Formula	Space group	System	measured	Functional	Remark	Computed band gap [eV]
trigonal BaMgAg2Nb2O8	P-3, trigonal	-	-	LAK	-	3.09
tetragonal ScTaN2O	P4mm, tetragonal	-	-	HSE06	-	2.39
tetragonal Sr2Li2STeF2	P4mm, tetragonal	-	-	r²SCAN+rVV10	-	2.81
C6H9NO4S	P21/c	at 2 GPa	-	HSEsol	-	4.73
trigonal Mg2Hg3ZnS6	P3m1, trigonal	-	-	WC	-	0.40
tetragonal MgSc3Ni2	P4/mmm, tetragonal	-	-	TM	-	0.00
tetragonal silicon ditelluride	I4/mcm, tetragonal	-	-	HSE06	-	0.00
FeCo3	Pm-3m	on the lattice of TiCo3	-	PBEsol+DMFT	-	0.00
rhombohedral Ge4SiC3	R3m, rhombohedral	-	-	PBEsol	-	0.00
Ag3Au3O4	R-3m	-	-	LDA	-	0.00
orthorhombic KLaP	Imm2, orthorhombic	at 6 GPa	-	WC	-	0.00
tetragonal ordered Hf0.25Zr0.75PtPd2	I4/mmm, tetragonal	-	-	HSE06	-	0.00
rhombohedral Sc3S2	R-3m, rhombohedral	-	-	MGGAC	-	0.00
rhombohedral GaInO3	R3m, rhombohedral	-	GaInO3 (β-Ga2O3 type, C2/m): band gap 3.3 eV (approximate)	HSE06@PBE	-	1.88
hexagonal Hf2Co3Si	P63/mmc, hexagonal	-	-	PBEsol	-	0.00
InLiO2	P63/mmc	on the lattice of YLiO2	InLiO2 (I41/amd): optical gap 4.0 eV (from a Tauc plot, at an unstated temperature, by diffuse reflectance, on a powder)	CAM-B3LYP	-	5.70
monoclinic K2TeBr4I2	C2/m, monoclinic	-1% biaxial strain in the (010) plane	-	HSEsol	-	2.48
chalcopyrite magnesium silicon phosphide	I-42d, tetragonal	-4.5% uniaxial strain along [110], other dimensions held	unstrained MgSiP2 (chalcopyrite, I-42d): band gap 2.34 eV (UV-vis-NIR transmittance)	B1WC	-	2.00
cubic VF3Cl	Pm-3m, cubic	-	-	LAK	-	0.00
orthorhombic CaYCu2Ga	Imm2, orthorhombic	-	-	r²SCAN-L	-	0.00
monoclinic CoCu5	C2/m, monoclinic	-	-	LDA	-	0.00
tetragonal Ta2MnPd9	I4/mmm, tetragonal	+2.4% uniaxial strain along [100], other dimensions held	-	PBEsol	not the ground state	0.00
alpha-NbPd3	-	at 8 GPa	-	mBEEF	-	0.00
triclinic C10H14FeN4O12	P-1, triclinic	at 2 GPa	-	HSE06	-	1.69
trigonal ordered In0.75Ga0.25S	P3m1, trigonal	on the lattice of In3GaSe4	-	HSE06	-	1.12
monoclinic ordered Hf0.8Zr0.2S1.6Te0.4	C2/m, monoclinic	at 0.5 GPa	-	rev-vdW-DF2	-	0.00
rhombohedral W4Mo3	R-3m, rhombohedral	+2.4% biaxial strain in the (0001) plane, other dimensions held	-	HSE06	-	0.00
CdHg3MgSe5	R3m	at 1.5 GPa	-	PBE0-1/3	-	1.66
monoclinic Ge2Sn3C3	Pm, monoclinic	+1.5% uniaxial strain along [100], other dimensions held	-	TASK	-	0.00
orthorhombic carbon diselenide	Pbcn, orthorhombic	-	-	HSE06+D3	-	3.14
Nb4TaC5	I4/m	-	-	AM05	-	0.00
tetragonal V5Mn4Cu	P4/mmm, tetragonal	-	-	HSE06	-	0.00